With HSE06, we obtain for the ScZnSn (100) surface (space group Pnma) (film 13.3 angstroms in thickness) a density of states within about 0.2 eV of the Fermi energy of 0.409 states/eV per atom.
Calculations on WRh2Co (space group Ama2) with BEEF-vdW yield a density of states within about 0.2 eV of the Fermi energy of 0.599 states/eV per atom, a spin polarisation of the electronic states near the Fermi level of -11.16 % and a maximum local spin moment of 0.823 μB.
With r²SCAN, we obtain for the WZnAl2 (100) surface (space group I-4m2) (film 7.4 angstroms in thickness) a density of states within about 0.2 eV of the Fermi energy of 0.376 states/eV per atom.
Calculations on Sr2Sb2Te (space group I4/mmm) with r2SCAN+SOC (remark: doubtful) yield a density of states within about 0.2 eV of the Fermi energy of 0.110 states/eV per atom.
With r²SCAN, we obtain for the BaFeP (100) surface (space group P4/nmm) (film 11.4 angstroms in thickness) a density of states within about 0.2 eV of the Fermi energy of 0.889 states/eV per atom.
Calculations on the (010) surface of Y2IrNi (space group P21/m) (6.1 Å film) with r2SCAN+rVV10 yield a density of states within about 0.2 eV of the Fermi energy of 0.728 states/eV per atom.
With HSE06, we obtain for the BaNi2SnSb (100) surface (space group P4/nmm) (film 9.0 angstroms in thickness) (remark: doubtful) a density of states within about 0.2 eV of the Fermi energy of 0.599 states/eV per atom.
Calculations on the Zr3RuFe2 (101) surface (space group P4/mmm) (film 12.0 angstroms in thickness) with HISS yield a density of states within about 0.2 eV of the Fermi energy of 0.405 states/eV per atom, a spin polarisation of the electronic states near the Fermi level of 14.24 % and a maximum local spin moment of 2.658 μB.
As measured, Fe2B (I4/mcm) has an ordered moment of 1.9 μB (tetragonal CuAl2-type, for Fe). With MS2, we obtain for CuAl2-type Fe2B a density of states within about 0.2 eV of the Fermi energy of 0.531 states/eV per atom, a spin polarisation of the electronic states near the Fermi level of -12.87 % and a maximum local spin moment of 2.192 μB.
Calculations on the SnSi3CGe3 (010) surface (space group Amm2) (film 20.6 angstroms in thickness) with HSE06 (remark: doubtful: the cells may differ in a second way, such as a distortion that only some of them made, so their differences needn't come from the stated change) yield a density of states within about 0.2 eV of the Fermi energy of 0.187 states/eV per atom.
Calculations on the Sc4FeTe (001) surface (space group C2/c) (film 10.1 angstroms in thickness) with HSE06 yield a density of states within about 0.2 eV of the Fermi energy of 0.634 states/eV per atom.
With WC, we obtain for the (10-10) surface of Ba2SrAu6 (space group P6/mmm) (7.1 Å film) a density of states within about 0.2 eV of the Fermi energy of 0.292 states/eV per atom.
Calculations on the Sc2Se (10-10) surface (space group P6_3/mmc) (film 9.2 angstroms in thickness) with LDA yield a density of states within about 0.2 eV of the Fermi energy of 1.134 states/eV per atom.
With HSE06, we obtain for the MgSc3Fe2 (110) surface (space group P4/mmm) (film 4.4 angstroms in thickness) a density of states within about 0.2 eV of the Fermi energy of 0.731 states/eV per atom.
With HISS, we obtain for the Cu3Ge (311) surface (space group Pm-3m) (film 11.0 angstroms in thickness) a density of states within about 0.2 eV of the Fermi energy of 0.268 states/eV per atom.
With TM, we obtain for TiNb3C3 (space group R3m) a density of states within about 0.2 eV of the Fermi energy of 0.550 states/eV per atom.